Crystal	Space group	Functional	Cell volume per atom [Å^3/atom]	experiment
Al2 Cu3 Sc1 Se8 Si1	P-4, tetragonal	r²SCAN	23.0	-
GaSi2P	I-42d	LDA	19.6	-
YbF3	Pnma	SCAN+rVV10	11.0	volume 11.68 Å³/atom (diffraction)
Ga3 In3 La1 Y2	Amm2, orthorhombic	GGA-PBEsol	23.1	-
Al2 Au1 Cu1 Se4	I-4, tetragonal	r²SCAN	22.8	-
Au1 Cu2 Rh1	P4/mmm, tetragonal	GGA-PBEsol	13.6	-
Li5Y3	Amm2	GGA-PBEsol	24.2	-
Y2GeAs	Cmcm	PET-OMAD-S (machine-learned potential)	23.0	-
Ag1 Au5	Cmmm, orthorhombic	PET-MAD-S 1.6 (machine-learned potential)	17.7	-
In1 Sc2 Se1	R-3m, rhombohedral	r²SCAN	22.4	-
C2 Cr3 Mo2	C2/m, monoclinic	r²SCAN+rVV10	10.4	-
Al2 As3 Sc3 Se3	Pmm2, orthorhombic	PET-OMat-S (machine-learned potential)	28.7	-
K2SiAs2	Ibam	r²SCAN	29.7	-
Al1 In4 P3 Sb2	Imm2, orthorhombic	MACE-MPA-0 (machine-learned potential)	28.6	-
FeSi-type RuSi	P2_13, cubic	GGA-PBEsol	12.9	-
Cd1 Sn3 Te4	P4/mmm, tetragonal	PET-MAD-S 1.6 (machine-learned potential)	31.4	-
Al1 Mo4 Ni1 Rh2	P4/mmm, tetragonal	GGA-PBEsol	14.1	-
Si1 Te1	Cmc2_1, orthorhombic	HSE06+D3	28.9	-
Ag1 Au3 In4 Sn4	P-43m, cubic	MACE-MPA-0 (machine-learned potential)	25.5	-
NbWRu2Co4	P4mm	GGA-PBEsol	12.3	-
Ag2 Al2 S3 Te1	C2, monoclinic	GGA-PBEsol	22.7	-
Pd4Au3Al	I4/mmm	GGA-PBEsol	15.3	-
As5 B4 Ga2 In2 P3	P1, triclinic	GGA-PBEsol	17.8	-
Hf4 O1 P3	Cmmm, orthorhombic	MACE-MPA-0 (machine-learned potential)	16.5	-
Ir1 Nd1 P1	I4_1md, tetragonal	GGA-PBEsol	19.0	-
ordered LaSi0.5Ge0.5	P2_1/m, monoclinic	GGA-PBEsol	25.3	-
Nb1 O4 V1	Pmc2_1, orthorhombic	GGA-PBEsol	11.8	-
Ag2CdSnTe2SSe	P1	r²SCAN	29.8	-
Ba2Mg6Si3	P-62m	SevenNet-l3i5 (machine-learned potential)	26.5	-
Ag2 Cu1 In1 Se4 Ti1	P-42m, tetragonal	rMS-RPBEl	27.2	-
Mo1 V4	R-3m, rhombohedral	r²SCAN+SOC	13.7	-
Ge	C2/m, monoclinic	GGA-PBEsol	19.0	Ge (Fd-3m): volume 22.63 Å³/atom (298 K, diffraction)